Simulation summary

formula; symmetry; expt.; functional; volume of the MLFF-optimized structure without DFT optimization [A^3/atom]; energy of formation ΔE_f from a machine-learned interatomic potential at the geometry optimized with that potential rather than DFT [eV/atom]; ΔE_MLIP vs. competing phases (MLIP-relaxed, not DFT-relaxed) [meV/atom]
CsCo2Al9; P6/mmm; -; a learned potential, on a structure that the potential relaxed and DFT didn't; 18.10; -0.275; 19
zinc orthogermanate (Zn₂GeO₄); Fd3̄m, No. 227; Zn2GeO4 (R-3): volume 13.41 Å³/atom (diffraction); a learned potential, on a structure that the potential relaxed and DFT didn't; 10.20; -1.891; 44
MgClF; P4/nmm; -; a learned potential, on a structure that the potential relaxed and DFT didn't; 14.91; -2.873; 183
SnVB₂O₆; R3̄, No. 148; -; a learned potential, on a structure that the potential relaxed and DFT didn't; 9.69; -2.429; 40
Nd₃Zn₂I; P4/mmm, No. 123; -; a learned potential, on a structure that the potential relaxed and DFT didn't; 25.79; -0.522; 65
Au₂Sc₃Ta₂N₄; P3̄m1, No. 164; -; a learned potential, on a structure that the potential relaxed and DFT didn't; 12.72; -1.386; 160
Ca15YBiSi7O32; Pm; -; a learned potential, on a structure that the potential relaxed and DFT didn't; 13.84; -3.342; 31
Mg₂WN₃; C2/m, No. 12; -; a learned potential, on a structure that the potential relaxed and DFT didn't; 10.00; -0.811; 135
HoSc₃Se; Pbcm, No. 57; -; a learned potential, on a structure that the potential relaxed and DFT didn't; 24.53; -0.760; 46
Zr₅Cd₄; Im3̄m, No. 229; -; a learned potential, on a structure that the potential relaxed and DFT didn't; 21.59; 0.010; 158
ordered Ta₀.₅Nb₀.₅C; R3m, No. 160; -; a learned potential, on a structure that the potential relaxed and DFT didn't; 11.23; -0.604; 129
CaPdO₂; C2/m, No. 12; -; a learned potential, on a structure that the potential relaxed and DFT didn't; 12.92; -1.915; 86
Ba₄Nb₆O₁₁F₂; I4/mmm, No. 139; -; a learned potential, on a structure that the potential relaxed and DFT didn't; 14.34; -2.862; 149
KPt₈Si₆; P4/mmm, No. 123; -; a learned potential, on a structure that the potential relaxed and DFT didn't; 16.99; -0.492; 157
Zr2Ti2N3; C2/m; -; a learned potential, on a structure that the potential relaxed and DFT didn't; 12.15; -1.681; -17
VWC₂; R3m, No. 160; -; a learned potential, on a structure that the potential relaxed and DFT didn't; 9.68; -0.261; 99